Computed values

## cubic Ti3ScN4 (Pm-3m), -2% biaxial strain parallel to (001)
PET-OMAD-S (machine-learned potential) results
cell volume per atom: 9.3 Å³/atom

## trigonal InBN2 (P3m1)
DFT (r2SCAN) results
cell volume per atom: 10.6 Å³/atom

## rhombohedral ZnMg6O7 (R-3m)
DFT (PBE) results
cell volume per atom: 9.7 Å³/atom

## B2 NiAl (Pm-3m)
MACE-MPA-0 (machine-learned potential) results
cell volume per atom: 12.0 Å³/atom
experimental value: volume = 11.96 Å³/atom (diffraction)